{"compound": "MgO: MgO with 1 B, 1 C and 1 H added, and 1 O removed, in charge state +2, structure b76620", "method": "DFT-r2SCAN", "energy relative to the initial configuration [eV]": -2.35}
{"compound": "Er2Pt(001)", "space_group": "Pnma", "method": "DFT-r2SCAN", "surface formation energy [J/m^2]": 1.11}
{"compound": "Ba2Y4Rh11", "space_group": "P-3m1", "method": "DFT-PBE", "ρ_calc [g/cc]": 8.48, "energy above the convex hull of competing phases [meV/atom]": 19, "crystal binding energy relative to isolated atoms [eV per atom]": 5.45, "density of states at the Fermi energy [per eV per atom]": 0.65}
{"compound": "GeO", "space_group": "Pca21", "method": "r2SCAN+D4", "ρ_calc [g/cc]": 4.62, "energy above the convex hull of competing phases [meV/atom]": 156}
{"compound": "LiBO2", "space_group": "I-42d", "method": "r2SCAN+rVV10", "volume per atom [Å³ per atom]": 7.1, "measured": "LiBO2 (P21/c): volume = 9.26 Å³/atom (diffraction)"}
{"compound": "LiWSbO6", "space_group": "P312", "system": "(11-20) surface", "method": "band alignment in G0W0 (on r2SCAN's bands)", "quasiparticle ionisation energy (IE) from G_0W_0 [eV]": 9.24, "depth of the G0W0 conduction band minimum below the vacuum level at the most stable surface [eV]": 5.43}
{"compound": "Ac2RuIn", "space_group": "Pmmn", "system": "no spin", "method": "r2SCAN+rVV10", "theoretical bandgap energy [eV]": 0.00}
{"compound": "Sr3Sb2O3", "space_group": "P63mc", "method": "DFT-r2SCAN", "ΔEf [eV per atom]": -2.08}
{"compound": "Th2Si3Te", "space_group": "Ama2", "system": "(010) surface", "method": "r2SCAN+rVV10", "surface formation energy [J/m^2]": 0.33}
{"compound": "GdRuSi", "space_group": "P4/nmm", "method": "DFT-r2SCAN", "net magnetic moment μ [μB/atom]": 2.57, "measured": "saturation moment per atom = 2.3 μB (CeFeSi type, 4 K, approximate, field-oriented free powder, magnetometry)"}
{"compound": "BiCuO2", "space_group": "P21/m", "system": "H interstitial defect", "method": "the study of a defect (r2SCAN+rVV10, against HSE06's band edges)", "defect formation energy E_f (EF at midgap, most favorable chemical potentials) [eV]": 0.63}
{"compound": "Lu2Co2I", "space_group": "P-6m2", "method": "DFT-r2SCAN", "remark": "the magnetic order is undecided", "maximum local magnetic moment [μ_B]": 1.67, "saturation magnetic polarisation Js [T]": 0.30, "absolute spin polarisation at the Fermi level [%]": 17, "energy advantage of parallel spin alignment over the best alternative arrangement [meV per magnetic atom]": 0.0}